crystal; symmetry; system; experimental value; theory; remark; result
KLaZr2O6; P4/mmm; -; -; DFT (PBE); -; "Voigt–Reuss–Hill shear modulus 82.80 GPa; Young's modulus E in the Hill approximation 210.9 GPa; single-crystal elastic constant C11 285.2 GPa; single-crystal elastic constant C12 68.03 GPa; single-crystal elastic constant C13 93.78 GPa; single-crystal elastic constant C33 319.7 GPa"
NiHgZn2; P4/mmm; -; -; PET-OMat-S (machine-learned potential); -; "Voigt–Reuss–Hill shear modulus 11.60 GPa; Young's modulus E in the Hill approximation 32.63 GPa; single-crystal elastic constant C11 96.08 GPa; single-crystal elastic constant C12 56.43 GPa; single-crystal elastic constant C13 43.22 GPa; single-crystal elastic constant C33 64.19 GPa"
MnFe2CoB2; Cm; -; -; PET-OMat-S (machine-learned potential); -; "Voigt–Reuss–Hill shear modulus 124.1 GPa; Young's modulus E in the Hill approximation 303.1 GPa; Voigt-Reuss-Hill Poisson ratio ν_VRH 0.221; polycrystalline P-wave velocity 6.734 km s⁻¹; polycrystalline transverse sound velocity 4.029 km s⁻¹; Debye temperature ΘD from the average sound velocity 639.3 K"
Zn4SSe2Te; Cm; -; -; Stillinger-Weber (force field); -; "Voigt–Reuss–Hill shear modulus 33.48 GPa; Young's modulus E in the Hill approximation 88.08 GPa; Voigt-Reuss-Hill Poisson ratio ν_VRH 0.315; polycrystalline P-wave velocity 4.930 km s⁻¹; polycrystalline transverse sound velocity 2.560 km s⁻¹; Debye temperature ΘD from the average sound velocity 297.7 K"
NaLiMn3O6; C2; -; -; CHGNet 0.3.0 (machine-learned potential); -; "Voigt–Reuss–Hill shear modulus 30.14 GPa; Young's modulus E in the Hill approximation 78.32 GPa; Voigt-Reuss-Hill Poisson ratio ν_VRH 0.299; polycrystalline P-wave velocity 5.199 km s⁻¹; polycrystalline transverse sound velocity 2.783 km s⁻¹; Debye temperature ΘD from the average sound velocity 412.7 K"
wurtzite SiGe; P6_3mc; -; -; DFT (PBEsol); -; "Voigt–Reuss–Hill shear modulus 57.03 GPa; Young's modulus E in the Hill approximation 138.7 GPa; relative energy E_rel (reference: P3m1 structure) -0.43 meV/atom; Voigt-Reuss-Hill Poisson ratio ν_VRH 0.216; calculated Vickers hardness (empirical relation) 8.611 GPa"
CaB6; Pm-3m; -; Young's modulus = 451.11 GPa (293 K); DFT (PBE); -; "Voigt–Reuss–Hill shear modulus 84.37 GPa; Young's modulus E in the Hill approximation 212.9 GPa; single-crystal elastic constant C11 429.4 GPa; single-crystal elastic constant C12 8.77 GPa; single-crystal elastic constant C44 40.76 GPa"
B1 GaN; -; -; "GaN (P63mc): shear modulus = 118 GPa, Poisson's ratio = 0.23 (biaxial strain, survey of literature data, x-ray lattice strain); GaN (wurtzite, P63mc): Young's modulus = 287 GPa, longitudinal speed of sound = 8 km/s"; DFT-LDA; -; "Voigt–Reuss–Hill shear modulus 163.4 GPa; Young's modulus E in the Hill approximation 400.8 GPa; energy relative to wurtzite 452.9 meV/atom; Voigt-Reuss-Hill Poisson ratio ν_VRH 0.226; polycrystalline P-wave velocity 7.854 km s⁻¹"
MnH2O2; P-3m1; in the MgH2O2 lattice; -; rev-vdW-DF2; -; "Voigt–Reuss–Hill shear modulus 34.69 GPa; Young's modulus E in the Hill approximation 91.32 GPa; single-crystal elastic constant C11 162.6 GPa; single-crystal elastic constant C12 83.95 GPa; single-crystal elastic constant C13 46.49 GPa; single-crystal elastic constant C33 102.1 GPa"
L12 TiZn3; Pm-3m; -; -; MACE-MPA-0 (machine-learned potential); -; "Voigt–Reuss–Hill shear modulus 62.51 GPa; Young's modulus E in the Hill approximation 159.3 GPa; single-crystal elastic constant C11 167.4 GPa; single-crystal elastic constant C12 92.54 GPa; single-crystal elastic constant C44 88.12 GPa; Voigt-Reuss-Hill Poisson ratio ν_VRH 0.274"
Cu2ClI; R-3m; -; -; GFN1-xTB (tight binding); -; "Voigt–Reuss–Hill shear modulus 24.61 GPa; Young's modulus E in the Hill approximation 66.43 GPa; single-crystal elastic constant C11 110.1 GPa; single-crystal elastic constant C12 59.56 GPa; single-crystal elastic constant C13 57.02 GPa"
MnTe; Cmc2_1; -; "MnTe (F-43m): Young's modulus = 34 GPa (film, nanoindentation on the); MnTe (P63/mmc): Debye temperature = 166 K (calorimetric, from heat capacity at 80 to 100 K); MnTe (hexagonal, P63/mmc): longitudinal speed of sound = 3.42 km/s (82 K, in 40 kOe magnetic field), transverse speed of sound = 1.73 km/s (321 K, in 40 kOe magnetic field)"; MACE-MPA-0+D3(BJ) (machine-learned potential); doubtful; "Voigt–Reuss–Hill shear modulus 10.49 GPa; Young's modulus E in the Hill approximation 28.29 GPa; Voigt-Reuss-Hill Poisson ratio ν_VRH 0.349; polycrystalline P-wave velocity 3.062 km s⁻¹; polycrystalline transverse sound velocity 1.475 km s⁻¹; Debye temperature ΘD from the average sound velocity 156.4 K"
TaWGe2Si2; Amm2; -; -; PET-OMat-S (machine-learned potential); -; "Voigt–Reuss–Hill shear modulus 130.6 GPa; Young's modulus E in the Hill approximation 311.9 GPa; Voigt-Reuss-Hill Poisson ratio ν_VRH 0.194; polycrystalline P-wave velocity 5.749 km s⁻¹; polycrystalline transverse sound velocity 3.542 km s⁻¹; Debye temperature ΘD from the average sound velocity 471.2 K"
HgZnS2; P3m1; -; -; PET-OMAD-S+D3(BJ) (machine-learned potential); -; "Voigt–Reuss–Hill shear modulus 21.06 GPa; Young's modulus E in the Hill approximation 57.42 GPa; single-crystal elastic constant C11 92.40 GPa; single-crystal elastic constant C12 55.17 GPa; single-crystal elastic constant C13 52.29 GPa; single-crystal elastic constant C33 131.4 GPa"
ZrW5N6; P-31m; -; -; PET-OMat-S (machine-learned potential); -; "Voigt–Reuss–Hill shear modulus 219.9 GPa; Young's modulus E in the Hill approximation 544.8 GPa; single-crystal elastic constant C11 567.1 GPa; single-crystal elastic constant C12 247.4 GPa; single-crystal elastic constant C13 183.5 GPa; single-crystal elastic constant C33 778.4 GPa"
MgCu3O4; P3m1; -; -; MACE-MPA-0 (machine-learned potential); -; "Voigt–Reuss–Hill shear modulus 21.21 GPa; Young's modulus E in the Hill approximation 60.25 GPa; single-crystal elastic constant C11 166.4 GPa; single-crystal elastic constant C12 129.1 GPa; single-crystal elastic constant C13 99.39 GPa; single-crystal elastic constant C33 154.1 GPa"
CoAl3; P-6m2; -; -; MEAM (force field); -; "Voigt–Reuss–Hill shear modulus 36.90 GPa; Young's modulus E in the Hill approximation 99.66 GPa; single-crystal elastic constant C11 170.6 GPa; single-crystal elastic constant C12 109.4 GPa; single-crystal elastic constant C13 81.56 GPa; single-crystal elastic constant C33 132.4 GPa"
Te-I; -; -; shear modulus = 16 GPa (trigonal), Young's modulus = 41 GPa, C11 = 33 GPa (single crystal), C12 = 9 GPa (single crystal, 293 K, ultrasonic), C13 = 24.5 GPa (single crystal), C33 = 72 GPa; CHGNet 0.3.0 (machine-learned potential); doubtful: it relaxed to a cell whose proportions differ from the given one's by over 8%; "Voigt–Reuss–Hill shear modulus 3.39 GPa; Young's modulus E in the Hill approximation 9.62 GPa; single-crystal elastic constant C11 19.84 GPa; single-crystal elastic constant C12 14.70 GPa; single-crystal elastic constant C13 22.24 GPa; single-crystal elastic constant C33 46.89 GPa"
Li4VH4; I4/m; -; -; PET-OMat-S (machine-learned potential); "not the ground state; doubtful: it relaxed to a cell whose proportions differ from the given one's by over 8%"; "Voigt–Reuss–Hill shear modulus 15.75 GPa; Young's modulus E in the Hill approximation 41.45 GPa; single-crystal elastic constant C11 46.29 GPa; single-crystal elastic constant C12 31.30 GPa; single-crystal elastic constant C13 31.16 GPa; single-crystal elastic constant C33 61.44 GPa"
InGa2Sb3; I-4m2; -; -; PET-OMat-S (machine-learned potential); -; "Voigt–Reuss–Hill shear modulus 22.51 GPa; Young's modulus E in the Hill approximation 56.86 GPa; single-crystal elastic constant C11 72.81 GPa; single-crystal elastic constant C12 15.87 GPa; single-crystal elastic constant C13 30.64 GPa; single-crystal elastic constant C33 60.29 GPa"
Pb3CdTe4; R-3m; -; -; PET-OMat-S (machine-learned potential); -; "Voigt–Reuss–Hill shear modulus 10.68 GPa; Young's modulus E in the Hill approximation 29.32 GPa; single-crystal elastic constant C11 49.99 GPa; single-crystal elastic constant C12 33.93 GPa; single-crystal elastic constant C13 30.82 GPa; single-crystal elastic constant C33 54.86 GPa"
InGaPSb; R3m; -; -; r2SCAN meta-GGA; -; "Voigt–Reuss–Hill shear modulus 34.38 GPa; Young's modulus E in the Hill approximation 86.67 GPa; single-crystal elastic constant C11 112.9 GPa; single-crystal elastic constant C12 37.73 GPa; single-crystal elastic constant C13 29.00 GPa"
Pt7Sb; Fm-3m; -; -; DFT (PBEsol); -; "Voigt–Reuss–Hill shear modulus 42.62 GPa; Young's modulus E in the Hill approximation 121.0 GPa; single-crystal elastic constant C11 295.3 GPa; single-crystal elastic constant C12 231.2 GPa; single-crystal elastic constant C44 51.60 GPa; Voigt-Reuss-Hill Poisson ratio ν_VRH 0.420"
CoFe2Pt; P4/mmm; -; -; SevenNet-l3i5 (machine-learned potential); not the ground state; "Voigt–Reuss–Hill shear modulus 71.92 GPa; Young's modulus E in the Hill approximation 195.7 GPa; highest Γ-point phonon frequency of the simulation cell 251.8 cm-1; Voigt-Reuss-Hill Poisson ratio ν_VRH 0.361"
simple cubic Ge; Pm-3m; -; Ge (Fd-3m): shear modulus = 54.5 GPa (isotropic aggregate from single-crystal elastic data), Young's modulus = 141 GPa (single crystal); GFN1-xTB (tight binding); -; "Voigt–Reuss–Hill shear modulus 26.01 GPa; Young's modulus E in the Hill approximation 71.80 GPa; single-crystal elastic constant C11 145.5 GPa; single-crystal elastic constant C12 77.34 GPa; single-crystal elastic constant C44 21.69 GPa"
RuCu3; P-6m2; -; -; MACE-MPA-0 (machine-learned potential); -; "Voigt–Reuss–Hill shear modulus 58.10 GPa; Young's modulus E in the Hill approximation 155.3 GPa; single-crystal elastic constant C11 251.2 GPa; single-crystal elastic constant C12 144.5 GPa; single-crystal elastic constant C13 97.87 GPa; single-crystal elastic constant C33 249.1 GPa"
MgVHg6; P-6m2; -; -; PET-OMat-S (machine-learned potential); doubtful: it relaxed to a cell whose proportions differ from the given one's by over 8%; "Voigt–Reuss–Hill shear modulus 7.82 GPa; Young's modulus E in the Hill approximation 22.08 GPa; single-crystal elastic constant C11 45.67 GPa; single-crystal elastic constant C12 35.40 GPa; single-crystal elastic constant C13 40.90 GPa; single-crystal elastic constant C33 67.40 GPa"
B3 ZnO; -; -; "ZnO (P63mc): shear modulus = 45.6 GPa (polycrystal, 298 K, density 5700 kg/m3, read from graph); ZnO (wurtzite, P63mc): Young's modulus = 124 GPa"; r2SCAN meta-GGA; -; "Voigt–Reuss–Hill shear modulus 41.88 GPa; Young's modulus E in the Hill approximation 115.2 GPa; single-crystal elastic constant C11 179.8 GPa; single-crystal elastic constant C12 140.0 GPa; single-crystal elastic constant C44 68.57 GPa"
zinc blende GaSb; -; -; shear modulus = 34.2 GPa (isotropic average of measured elastic constants), Young's modulus = 85 GPa (polycrystal, 298 K), C11 = 88.42 GPa (zincblende, 298 K), C12 = 40.4 GPa (ZnS type, single crystal, adiabatic), C44 = 43.25 GPa (zincblende, single crystal, 298 K), Poisson's ratio = 0.31 (zincblende); RPBE+D3; -; "Voigt–Reuss–Hill shear modulus 29.52 GPa; Young's modulus E in the Hill approximation 73.62 GPa; single-crystal elastic constant C11 75.53 GPa; single-crystal elastic constant C12 34.94 GPa; single-crystal elastic constant C44 37.96 GPa; Voigt-Reuss-Hill Poisson ratio ν_VRH 0.247"
Sr2CdFeO4; I4/mmm; -; -; PET-OMat-S (machine-learned potential); -; "Voigt–Reuss–Hill shear modulus 52.10 GPa; Young's modulus E in the Hill approximation 129.2 GPa; single-crystal elastic constant C11 231.9 GPa; single-crystal elastic constant C12 42.29 GPa; single-crystal elastic constant C13 23.82 GPa; single-crystal elastic constant C33 132.6 GPa"
YSc2InN4; P4/mmm; -; -; SevenNet-0 (machine-learned potential); -; "Voigt–Reuss–Hill shear modulus 93.68 GPa; Young's modulus E in the Hill approximation 241.9 GPa; single-crystal elastic constant C11 309.7 GPa; single-crystal elastic constant C12 132.1 GPa; single-crystal elastic constant C13 135.5 GPa; single-crystal elastic constant C33 312.7 GPa"
MgZnO2; P3m1; -; -; DFT (PBEsol); -; "Voigt–Reuss–Hill shear modulus 43.16 GPa; Young's modulus E in the Hill approximation 116.8 GPa; relative energy E_rel (reference: P-4m2 structure) -13.06 meV/atom; Voigt-Reuss-Hill Poisson ratio ν_VRH 0.353; polycrystalline P-wave velocity 6.683 km s⁻¹"